{"compound": "PbBiFeTiO6", "space_group": "No. 44", "system": "+3% biaxial strain parallel to (001), zero out-of-plane strain", "method": "DFT (r2SCAN)", "highest spin moment of any atom [μ_B]": 4.023, "strain energy per atom [meV/atom]": 18.84, "average in-plane normal stress (+ tensile, − compressive) [GPa]": 7.410}
{"compound": "CoCl2 (cobalt(II) chloride)", "system": "2D form, uniaxial ε = -0.75% along the shortest lattice translation", "method": "PW91", "highest spin moment of any atom [μ_B]": 2.511, "strain energy per atom [meV/atom]": 0.191, "2D uniaxial stress σ (positive in tension) [N/m]": -0.230}
{"compound": "HfV3O8", "space_group": "No. 47", "method": "PBEsol+U", "highest spin moment of any atom [μ_B]": 1.078}
{"compound": "YBiMn2O6", "space_group": "No. 146", "method": "DFT (r2SCAN)", "highest spin moment of any atom [μ_B]": 4.430}
{"compound": "InFe3O6", "space_group": "R3", "system": "+1% biaxial strain in the (0001) plane", "method": "DFT (PBEsol)", "highest spin moment of any atom [μ_B]": 3.766, "strain energy per atom [meV/atom]": 1.918, "average in-plane normal stress (+ tensile, − compressive) [GPa]": 3.306}
{"compound": "CrNbF6", "space_group": "No. 139", "system": "+4.5% biaxial strain parallel to (001), zero out-of-plane strain", "method": "DFT (r2SCAN)", "highest spin moment of any atom [μ_B]": 3.764, "strain energy per atom [meV/atom]": 45.36, "average in-plane normal stress (+ tensile, − compressive) [GPa]": 8.831}
{"compound": "MnBi2Te4", "system": "2D form", "method": "DFT (PBE)", "highest spin moment of any atom [μ_B]": 4.063}
{"compound": "GdCoSn4", "space_group": "Pmma", "method": "PBE+U", "highest spin moment of any atom [μ_B]": 6.970}
{"compound": "cryolite-type Na3GdBr6", "space_group": "No. 14", "method": "PBE+U", "highest spin moment of any atom [μ_B]": 6.860}
{"compound": "Sr2MgReO6", "space_group": "Fm-3m", "system": "at 20 GPa", "method": "DFT (PBE)", "remark": "doubtful", "highest spin moment of any atom [μ_B]": 0.001}
{"compound": "CrNbN2", "space_group": "No. 123", "method": "hybrid DFT (HSE06)", "highest spin moment of any atom [μ_B]": 2.637}
{"compound": "CaMn3O7", "space_group": "R-3", "method": "PBE+U", "highest spin moment of any atom [μ_B]": 3.160}
{"compound": "Fe3AsO7", "space_group": "No. 160", "system": "(0001)-layered antiferromagnetic order", "method": "DFT (PBE)", "highest spin moment of any atom [μ_B]": 3.757}
{"compound": "CuCo5O8", "space_group": "No. 216", "method": "DFT (PBEsol)", "highest spin moment of any atom [μ_B]": 2.315}
{"compound": "Rb2MnSe2", "space_group": "Ibam", "method": "DFT (PBEsol)", "highest spin moment of any atom [μ_B]": 4.126}
{"compound": "RbMnPtF5", "space_group": "No. 74", "method": "DFT (r2SCAN)", "highest spin moment of any atom [μ_B]": 4.600}
{"compound": "Li3VF6 (lithium hexafluorovanadate(III))", "space_group": "No. 14", "method": "PBE+U", "highest spin moment of any atom [μ_B]": 1.900}
{"compound": "CdMnTe2", "space_group": "No. 8", "method": "WC", "highest spin moment of any atom [μ_B]": 4.125}
{"compound": "Cs2CuCr3F12", "space_group": "R-3m", "method": "PBE+U", "highest spin moment of any atom [μ_B]": 3.020}
{"compound": "Ta3VSe8", "system": "sheet", "method": "DFT (r2SCAN)", "remark": "doubtful", "highest spin moment of any atom [μ_B]": 1.133}
{"compound": "CrI2 (chromium diiodide)", "space_group": "No. 4", "system": "+1.5% equibiaxial strain in (010)", "experiment": "unstrained CrI2 (Cmc21): ordered moment = 2.95 μB (for Cr, 8 K, time-of-flight neutron powder diffraction)", "method": "hybrid DFT (HSE06)", "highest spin moment of any atom [μ_B]": 3.820}
{"compound": "Fe3GaO6", "space_group": "No. 146", "system": "-0.5% equibiaxial strain in (0001)", "method": "DFT (PBE)", "highest spin moment of any atom [μ_B]": 3.769, "strain energy per atom [meV/atom]": 0.665, "average in-plane normal stress (+ tensile, − compressive) [GPa]": -1.813}
{"compound": "NaCuCr2F8", "space_group": "Immm", "method": "DFT (PBEsol)", "highest spin moment of any atom [μ_B]": 2.406, "electronic density of states near the Fermi level (within about 0.4 eV) [states/eV per atom]": 0.251, "spin polarisation near the Fermi level [%]": 74.41}
{"compound": "AsMnSe3", "space_group": "No. 12", "method": "DFT (LDA)", "highest spin moment of any atom [μ_B]": 2.514}